DFT results

Within OFR2, AuBaSbSe3 [P2_1/m, No. 11] is found to have a calculated E_gap of 0.00 eV.

The (001) surface of ZrIn2 [I41/amd] (13.6 Å film) was studied in MACE-MPA-0 (machine-learned potential), where its E_surf equals 1.03 J m⁻².

Within PBEsol, C4Hf3Mo3Nb2 [P3m1, No. 156] is found to have a formation enthalpy of -0.24 eV atom⁻¹.

Within r2SCAN, the (11-20) facet of ordered In0.5Ga0.5F3 [R-3, No. 148] (t_film = 7.8 Å) is found to have an ionisation energy of 10.10 eV.

AsBiNiO5 [P-1, No. 2] was studied in HSE06, where its lattice parameter a equals 5.263 Å, its unit-cell parameter b equals 6.745 Å and its lattice constant c equals 6.869 Å.

Within r2SCAN+D3(BJ), the (110) facet of AlCuPdZn [P4mm, No. 99] (t_film = 6.4 Å) (remark: doubtful) is found to have a DOS near EF (about ±0.2 eV) of 0.364 states/eV per atom.

Within HSE06, the (11-20) facet of GeLaNi [P6_3/mmc, No. 194] (t_film = 8.2 Å) is found to have a DOS near EF (about ±0.2 eV) of 0.834 states/eV per atom.

Within PBEsol, the (110) facet of cadmium germanium nitride (CdGeN2) [I-42d, No. 122] (t_film = 6.9 Å) is found to have a calculated E_gap of 0.94 eV.

Within r2SCAN, the (100) surface of Zr2PtSi2Ge [Pmn21] (4.0 Å film) is found to have an electron work function of 4.64 eV.

Within PBEsol, a (100) film of Co3Ni4Pt2 (around 11 Å in thickness, indices relative to the ordered structure's axes, outermost Ni exchanged for Ru) is found to have a net magnetic moment μ of 1.06 μB/atom.

Within r2SCAN, BGaN4Sc2 [P1, No. 1] (remark: doubtful: a reported test of magnetic order or of stability may not show what is said of it) is found to have a crystal density of 3.934 g/cm3 and an average nearest-neighbor distance ⟨dNN⟩ of 1.753 Å.

MgPb4SSe2Te2 [I4mm, No. 107] was studied in r2SCANh (remark: doubtful: it includes the strain energy of another functional's geometry), where its ΔH_mix relative to Pb4MgS3Se2 (I4mm) and Pb4MgTe3Se2 (I4mm) equals 36.96 meV/atom.

Bi substituting for Sb (site 3 of 4) in Ge2Sb4SeTe7 [Pm] (1 in 8) was studied in r2SCAN+rVV10, where its lattice parameter a equals 7.295 Å, its unit-cell parameter b equals 4.222 Å, its lattice constant c equals 14.19 Å, its mean dopant–neighbour distance over the 6 closest atoms equals 3.101 Å and its relative change in volume per atom equals 0.572 %.

Within GAM, ordered Ga0.5Al0.5P0.25As0.75 [Pmm2, No. 25] is found to have a formation enthalpy of -0.09 eV atom⁻¹.

Neutral Mg_{Cd} in ordered Mg0.25Cd0.25Zn0.5O [Cmmm, No. 65] (32-site supercell, all Δμ = 0 relative to the elemental phases) was studied in r2SCAN (remark: doubtful), where its formation enthalpy equals -3.64 eV.

Within r2SCAN+rVV10, Zr_{Hf} (site 3 of 4) in Hf4S7Se3Sn [P3m1, No. 156] (site fraction 1/12) is found to have a calculated largest Eg near the Fermi energy of 0.799 eV and a calculated energy of the lowest unoccupied state relative to the highest occupied state of 0.799 eV.

Within r2SCAN, Hf substituting for Zr (next to 4 Al, 4 Pd and 4 Zr) in Zr3Pd2Al [P4/mmm] (1 in 12) is found to have a DOS near EF (about ±0.4 eV) of 0.854 states/eV per atom.

Within HSE06, Al_{Zn} in NiRh2Zn4 [I4/mmm, No. 139] (site fraction 1/16) (remark: doubtful: it includes the strain energy of another functional's geometry) is found to have a substitution energy E_sub of -1.23 eV.

CuInSeSnTe3 [P1, No. 1] was studied in HSE06, where its crystal density equals 5.668 g/cm3, its average nearest-neighbor distance ⟨dNN⟩ equals 2.581 Å, its lattice parameter a equals 6.038 Å, its unit-cell parameter b equals 6.049 Å, its lattice constant c equals 7.384 Å and its average distance d_avg from Te to the 3 nearest atoms equals 2.736 Å.

The (11-20) facet of Al2IrLa [R3m, No. 160] (t_film = 6.5 Å) was studied in r2SCAN, where its average nearest-neighbor distance ⟨dNN⟩ equals 2.583 Å, its slab thickness between the outermost nuclei equals 4.670 Å and its smallest interatomic separation equals 2.466 Å.

Within GW (G₀W₀@r2SCAN), Mn_{Zn} in zinc-blende ZnSe [F-43m, No. 216] (site fraction 1/16) is found to have a calculated largest Eg near the Fermi energy of 2.216 eV and a calculated energy of the lowest unoccupied state relative to the highest occupied state of 2.216 eV. Measurements on undoped ZnSe (zincblende, F-43m) find a band gap of 2.7 eV (298 K).

Within HSE06, Ti_{V} (site 2 of 3) in AlV5 [C2/m, No. 12] (site fraction 1/20) is found to have a DOS near EF (about ±0.4 eV) of 0.618 states/eV per atom.

Within LC-ωPBE, CuSeTl [P4/nmm, No. 129] (remark: doubtful) is found to have a calculated largest Eg near the Fermi energy of 4.786 eV and a calculated energy of the lowest unoccupied state relative to the highest occupied state of 4.786 eV. As measured, CuSeTl (P4/nmm) has a band gap of 0.56 eV (polycrystal, doped, Arrhenius fit of Hall carrier density).

Within r2SCAN+D3(BJ), Ge_{Al} in AlCaGa3 [I4mm, No. 107] (site fraction 1/9) is found to have a substitution energy E_sub of 0.12 eV.

A neutral Au vacancy (site 1 of 2) in Pd12Au3Sb [P4/mmm] (32-atom cell) was studied in r2SCAN, where its DOS near EF (about ±0.4 eV) equals 0.977 states/eV per atom.

A neutral S vacancy (site 4 of 8) in TaW2MoS8 [Cm] (24-atom cell, from the pure elements) was studied in r2SCAN+D3(BJ), where its formation enthalpy equals 3.45 eV.

ordered In0.2Al0.8P0.8As0.2 [R3m, No. 160] was studied in PBEsol, where its formation enthalpy equals -0.46 eV atom⁻¹.

Within rVV10, Bi_{Pb} (site 1 of 4) in ordered PbS0.75Te0.25 [Pm, No. 6] (site fraction 1/16) is found to have a substitution energy E_sub of 0.83 eV.

Within MACE-MPA-0 (machine-learned potential), Al6CoGa2 [Immm, No. 71] is found to have a formation enthalpy of -0.16 eV atom⁻¹.

Ba2O5RuSr [Immm, No. 71] was studied in PBEsol, where its average distance d_avg from Sr to the 7 nearest atoms equals 2.820 Å.

CsRbRuCl4Br2 [I-4m2] was studied in r2SCAN, where its maximum site-projected spin moment equals 1.435 μ_B and its ΔH_mix relative to Rb2RuCl4Br2 (I4/mmm) and Cs2RuCl4Br2 (I4/mmm) equals 2.844 meV/atom.

Within HSE06, the (110) facet of CoPdZr4 [P4/mcc, No. 124] (t_film = 9.1 Å) is found to have a calculated E_gap of 0.00 eV.